DFT results

Compound  Space group  Method  Result  observed
ClOSc  R-3m, no. 166  vdW-DF3-opt2  V/N 16.2 Å^3/atom  -
BiCaClO₂  Cmcm, no. 63  r²SCAN  V/N 18.7 Å^3/atom  -
BCaMg₄  P-3m1, no. 164  GGA-PBEsol  V/N 21.0 Å^3/atom  -
NbPbSe₂  P6₃/mmc, no. 194  phonons alone in r2SCAN, at 300 K  electron MFP at 300 K 7.1 nm  -
Li5Au5Zn6In4  I-4  r²SCAN  V/N 16.3 Å^3/atom  -
Be₃IrPt  I4mm, no. 107  r2SCAN+rVV10  V/N 10.4 Å^3/atom  -
B₃LaN₄  P-62c, no. 190  r²SCAN  V/N 9.2 Å^3/atom  -
CsLaO₁₂P₄  P2₁, no. 4  r²SCAN  V/N 16.5 Å^3/atom  volume = 16.23 Å³/atom (293 K, diffraction)
B₄CScTi₂  R-3m, no. 166  GGA-PBEsol  crystallographic density Dx 4.38 g/cc; density of states at the Fermi level 0.22 per eV per atom  -
calcite-type ScBO3  R-3c  r²SCAN  ΔHf -3.27 eV/atom  -
Rb4RaSrAg2  R3m  PBEsol with the coupling to phonons  electronic heat capacity coefficient γel 14.28 mJ/(mol K²)  -
CsLaF4  P4/mmm  r²SCAN  net spin moment 0.00 μB per atom  -